{"compound": "AuCu5", "system": "(10-10)-oriented film, about 12 Å thick ({11-20} on the underlying hexagonal axes)", "method": "hybrid DFT (HSE06)", "calculated band gap [eV]": 0.00}
{"compound": "Ba3Fe2O8", "space_group": "No. 166", "method": "MS-B86bl", "remark": "doubtful: the average over energy may be far from the value at the Fermi level itself, and can even change the other way", "density of states within about 0.4 eV of the Fermi level [states/eV per atom]": 0.470}
{"compound": "Co4Ga3Ge", "space_group": "P4/mmm", "method": "DFT (PBEsol)", "lattice constant a [Å]": 2.842, "lattice constant c [Å]": 11.47, "density [g/cm³]": 9.281, "mean distance to the nearest neighbour [Å]": 2.454, "shortest distance between two atoms [Å]": 2.444}
{"compound": "RhCo3", "space_group": "No. 123", "system": "(110) surface, 7.2 Å film", "method": "DFT (PBEsol)", "density of states within about 0.2 eV of the Fermi level [states/eV per atom]": 1.300, "spin polarisation near the Fermi level [%]": -50.69, "largest spin moment on one atom [μB]": 1.847}
{"compound": "TaIr", "space_group": "Pmma", "system": "Mn substituting for Ir (site 1 of 2), 1 in 12", "method": "optB86b-vdW", "density of states within about 0.4 eV of the Fermi level [states/eV per atom]": 0.831}
{"compound": "ordered Mg0.2Hg0.4Zn0.4Te", "space_group": "No. 160", "method": "hybrid DFT (HSE06)", "calculated band gap [eV]": 1.03}
{"compound": "SrVNiAs2", "space_group": "No. 119", "method": "optPBE-vdW", "density of states within about 0.4 eV of the Fermi level [states/eV per atom]": 0.561, "spin polarisation near the Fermi level [%]": 40.79, "largest spin moment on one atom [μB]": 1.148}
{"compound": "BaPdP", "space_group": "No. 109", "system": "(100) surface, 8.7 Å film", "method": "TM", "work function [eV]": 2.71}
{"compound": "Mn2AlSi", "system": "(100)-oriented film, about 8 Å thick (on the ordered crystal's own axes), with Zn for the outermost Al", "method": "DFT (r2SCAN)", "density of states within about 0.2 eV of the Fermi level [states/eV per atom]": 0.493, "spin polarisation near the Fermi level [%]": -49.48, "largest spin moment on one atom [μB]": 3.691}
{"compound": "BaMgF4", "space_group": "No. 63", "lab value": "BaMgF4 (Cmc21): optical gap 9.5 eV (absorption onset from transmission and excitation spectra)", "method": "HISS", "calculated widest gap near the Fermi level [eV]": 10.39, "calculated gap between filled and empty levels [eV]": 10.39}
{"compound": "BaZn2AlGe", "space_group": "No. 107", "method": "HISS+SOC", "density of states within about 0.2 eV of the Fermi level [states/eV per atom]": 0.265}
{"compound": "Ba4MgCd3", "space_group": "Im-3m", "method": "DFT (r2SCAN)", "bulk modulus [GPa]": 20}
{"compound": "SrLa2RuO6", "space_group": "R-3", "system": "N substituting for O, 1 in 24", "method": "hybrid DFT (HSE06)", "lattice constant a [Å]": 6.091, "lattice constant c [Å]": 13.80, "mean distance from the doped site to its nearest neighbour [Å]": 1.824, "change in volume per atom [%]": 0.361}
{"compound": "Li2BaCd2Ge2", "space_group": "No. 166", "system": "(10-11) surface, 11.7 Å film", "method": "TM", "density of states within about 0.2 eV of the Fermi level [states/eV per atom]": 0.224}
{"compound": "Ga5Al7", "space_group": "C2/m", "method": "hybrid DFT (HSE06)", "density of states within about 0.4 eV of the Fermi level [states/eV per atom]": 0.342}
{"compound": "RhTe6Br3", "space_group": "No. 167", "lab value": "a = 14.619 Å (single crystal, 293 K, single-crystal X-ray diffraction)", "method": "r²SCAN+D3(BJ)", "lattice constant a [Å]": 14.78, "lattice constant c [Å]": 9.816}